First-principles data

Formula & Space group & Case & measured & Functional & Result \\
\hline
YNbN$_{2}$ & P6$_{3}$/mmc & - & - & PET-OMat-S (machine-learned potential) & lowest ω$_{opt}$(Γ) (< 0 if imaginary) 112.5 cm-1 \\
TiO2-II & Pbcn & +1.2% uniaxial strain along [010] & TiO2 (Pbcn): band gap = 3.18 eV (powder, nanostructure, valence-loss EELS and UV-VIS diffuse reflectance) & HSE06 & theoretical band-gap energy 4.17 eV \\